DFT results

Within LAK, Al1 B1 N2 (P$\bar{4}$m2) (P = 7.5 GPa) is found to have a volume per atom of 7.9 A^3/atom.

Within r2SCAN meta-GGA, ordered Hf$_{0.5}$Zr$_{0.5}$CrMo (Imm2) is found to have a volume per atom of 16.5 A^3/atom.

Within HSE06 hybrid DFT, InAl3AsSb3 (Pm) is found to have a volume per atom of 29.0 A^3/atom.

Within optB88-vdW, Hf2 Se1 Te5 Zr1 (P3m1) (P = 8 GPa) is found to have a volume per atom of 26.0 A^3/atom.

C3Ge3Si2 (Pmm2) was studied in PET-OMat-S (machine-learned potential), where its volume per atom equals 14.3 A^3/atom.

Co1 Cu1 Ti1 W1 (Pmmm) (+2% [001] uniaxial strain) was studied in HISS, where its volume per atom equals 13.1 A^3/atom.

Experimentally, unstrained BP (F-43m) has a volume of 11.68 Å³/atom (diffraction). zinc-blende BP (F-43m) (-1% uniaxial strain along [110]) was studied in HSE06 hybrid DFT, where its volume per atom equals 11.4 A^3/atom.

In experiments on unstrained N5 Nb4 (I4/m), the volume is 11.28 Å³/atom (diffraction). N5 Nb4 (I4/m) (-0.75% [100] uniaxial strain) was studied in HSEsol, where its volume per atom equals 10.8 A^3/atom.